* ZnCr2Se4 in Fd-3m: hybrid DFT (HSE06) calculated band gap 1.17 eV; vs experimental value: band gap 1.3 eV (295 K, optical)
* rutile SnO2 in P42/mnm: DFT (r2SCAN) volume 12.1 Å³ per atom; vs experimental value: volume 11.92 Å³/atom (diffraction)
* Heusler Ni2TiGa in Fm-3m: rVV10 volume 12.9 Å³ per atom; vs experimental value: volume 12.71 Å³/atom (diffraction)
* cubanite (CuFe2S3) in Pnma: revPBE formation energy -0.36 eV per atom